Simulation summary

Formula	Symmetry	System	observed	Method	Remark	Volume [Å³ per atom]
TaRu3Al2	P4/mmm	-	-	r2SCAN+SOC	-	14
HfNbSi2As2	P4mm	-	-	HSE06 hybrid DFT	-	17
Mo3SnS6Se2	P3m1	-	-	GFN1-xTB (tight binding)	doubtful: it relaxed to a cell whose proportions differ from the given one's by over 8%	18
Ga2S2Te	I4_1md	ε_[100] = -1.5%, uniaxial	-	WC	-	25
GaAl2N3	P4/nmm	-1.2% biaxial strain parallel to (110)	-	DFT (PBEsol)	-	9
InSbTe3	R3m	-	-	rVV10	-	33
Ga2Se3S2	Cm	-	-	r2SCAN+D3(BJ)	-	23
Hf3S4Te2	P3m1	-	-	r2SCAN+D3(BJ)	-	25
AuAgBi4	P4/mmm	-	-	HSE06 hybrid DFT	-	29
ZnCdAs2O7	Cc	-	-	HISS+SOC	-	13
BaSrZrPdO6	F-43m	-	-	r2SCAN+D3(BJ)	-	13
ZrPdSn	P6_3mc	-	ZrPdSn (F-43m): volume = 21.05 Å³/atom (diffraction)	DFT (PBEsol)	-	20